Computed values

CH7Al3O [P-1]; LDA; computed band-gap energy 1.9 eV
PSiV [P4/nmm], on the lattice of TaSiP; HSE; computed band-gap energy 0.0 eV
PdSnTeSe3 [P21], +1% uniaxial strain along [010]; rev-vdW-DF2 (remark: doubtful: the gap is so narrow that the bands may be crossed or inverted); computed band-gap energy 0.1 eV
CN2TiZr2 [P3m1]; HSE; computed band-gap energy 0.0 eV
HgS2TeZn2 [Cm]; HSE; computed band-gap energy 1.5 eV
Fe-Cu compound Fe3Cu5 [P2/m]; PBEsol+DMFT; computed band-gap energy 0.0 eV
BiGe2ScTe5 [P3m1]; GW (G₀W₀@HSE06); computed band-gap energy 1.0 eV
CaBr2 [R-3m], on the lattice of SrBr2; r²SCAN0; computed band-gap energy 6.3 eV
HfSe2Te6TiV2 [P1]; HISS; computed band-gap energy 0.0 eV
Fe2As2O7 [P21/c]; r²SCAN; computed band-gap energy 0.0 eV
Rh2CuAl [P2/m]; GGA-PBEsol; computed band-gap energy 0.0 eV
chalcopyrite magnesium silicon arsenide [I-42d], -1.5% biaxial strain in the (100) plane; r²SCAN0; computed band-gap energy 2.6 eV; vs lab value: unstrained MgSiAs2 (I-42d): band gap = 1.83 eV
BrPdS [C2/m], -1.5% biaxial strain in the (001) plane; evGW@r²SCAN; computed band-gap energy 2.0 eV
osmium tin silicide (Os5Sn2Si) [I4/mmm]; GGA-PBEsol; computed band-gap energy 0.0 eV
Mg2CoZn3 [R-3m], +1.2% shear strain between [11-20] and [1-100]; HISS; computed band-gap energy 0.0 eV
Sn [Pm-3n]; HSE; computed band-gap energy 0.0 eV; vs lab value: Sn (α): band gap = 0.0 eV (300 K, direct)
tantalum platinum sulfide (TaPtS4) [P2/m], at 1 GPa; v2-sregTM; computed band-gap energy 0.0 eV
B8 magnesium telluride, -1% uniaxial strain along [1-100]; LDA; computed band-gap energy 0.8 eV; vs lab value: unstrained MgTe (phase not stated): band gap = 3.49 eV
V-Pt compound V4Pt [Fmmm], at 12 GPa; r²SCAN+rVV10; computed band-gap energy 0.0 eV
hafnium vanadium molybdenum nitride (Hf2VMoN2) [Amm2]; HSE; computed band-gap energy 0.0 eV
C3Si2 [Imma], +1.6% biaxial strain in the (010) plane; MS1; computed band-gap energy 0.0 eV
Y-Fe-Ga compound YFeGa [P4/nmm], +2% biaxial strain in the (110) plane; r²SCAN; computed band-gap energy 0.0 eV
molybdenum silicide (MoSi) [P213]; HSEsol; computed band-gap energy 0.0 eV
AuCl3 [P21/c], +3% shear strain between [001] and [010]; GW (G₀W₀@r²SCAN); computed band-gap energy 3.1 eV
IN3Pb [P21/m]; HSE (remark: doubtful: this method may have relaxed the cell to another structure than the given one); computed band-gap energy 3.4 eV
C9H9NO2 [P-1], +2.4% biaxial strain in the (001) plane, other dimensions held; r²SCAN+D3(BJ); computed band-gap energy 3.1 eV
Ca-Rh-Sn compound Ca4RhSn3 [Pmm2]; AM05; computed band-gap energy 0.0 eV
Hf4S5Se5Ti [P3m1], -1% biaxial strain in the (0001) plane; HSE06+D3(BJ) (remark: doubtful: the run may have ended in a false, metastable or unconverged electronic or spin state); computed band-gap energy 0.7 eV
CdMg4S2Se3 [I-4m2]; PBEsol+D3(BJ); computed band-gap energy 2.2 eV
zinc iron germanide (Zn2Fe3Ge) [R-3m], spins up-up-down; LDA; computed band-gap energy 0.0 eV
As3OSe3 [P63/m]; r²SCAN; computed band-gap energy 0.0 eV
CrSb2Se6 [R3]; sX-LDA; computed band-gap energy 0.0 eV